With PBE+D3, we obtain for a (110) slab of BeSnP2 (thickness ≈ 10 Å, indices referred to the ordered cell, As substituted for the outermost P) an ionization potential of 4.88 eV.
With PBEsol, we obtain for a neutral Mg vacancy (VMg) in Mg2Sc (#194) (24-atom cell, Mg-rich growth conditions) a defect formation energy of 1.23 eV.
With PBE+D3(BJ), we obtain for ordered MoS0.5Se1.5 (#8) a volume of 19.1 Å³ per atom.
With PBE, we obtain for an Ag substitutional on Cu (AgCu) in CFTS (Cu2FeSnS4) (#42) (1-in-8 replacement) a net spin moment of the cell of 0.000 μB and a largest spin moment on one atom of 2.930 μB.
With rSCAN, we obtain for the (010) facet of ordered PtGe0.5Si0.5 (#11) (5.5-Å-thick slab) (remark: doubtful: it includes the strain energy of another functional's geometry) a surface energy of 1.34 J/m².
With PBEsol, we obtain for the (111) facet of L12 Co3Al (8.1-Å-thick slab) a surface energy of 2.05 J/m².
Calculations on ScInO3 (#161) with r2SCAN yield a theoretical band gap of 3.51 eV.
With HSE06, we obtain for a sheet of ZrNCl (R-3m) (1 layer) a theoretical band gap of 2.91 eV. In the lab, bulk ZrNCl (R-3m) shows a band gap of 2.5 eV.
Calculations on a sheet of 6H-CdI2 (P3m1) (4 layers) with HSE06 yield a theoretical smallest direct gap of 3.429 eV. In the lab, CdI2 (P63mc) shows a smallest direct gap of 3.8 eV (at an unstated temperature, by optical reflectivity, on a single crystal).
With r2SCAN, we obtain for the (100) facet of WRuO4 (#113) (7.1-Å-thick slab) an electron affinity of 5.57 eV.
With PW91, we obtain for the (11-20) surface of MgZnSe2 (P3m1) (4.1 Å film) an electron affinity of 3.25 eV.
Calculations on a Nb substitutional on Ta (NbTa) (site 1 of 2) in ordered TaW0.5Mo0.5Si4 (#35) (25% Nb-doped) with optB88-vdW yield a density of states within about 0.4 eV of the Fermi level of 0.254 states/eV per atom.